DFT results

HSE06+D3 gives β-copper(I) iodide (No. 164) a theoretical direct band gap of 2.96 eV, a volumetric mass density of 6.25 g/cm³ and an energy above the convex hull of competing phases of 7 meV atom⁻¹. Experiment gives CuI (F-43m) a band gap of 2.95 eV. Experiment gives CuI (zincblende, F-43m) a density of 5.667 g/cm³. PBEsol predicts that NaSrAu2P2 (No. 164) has a ΔEf of -0.65 eV/atom. r2SCAN+rVV10 predicts that Ba2ZnCl6 (P-62m) has a magnetization M of 0.00 μB per atom. r2SCAN predicts that HfMoSb4 (No. 8) has a magnetization M of 0.00 μB per atom.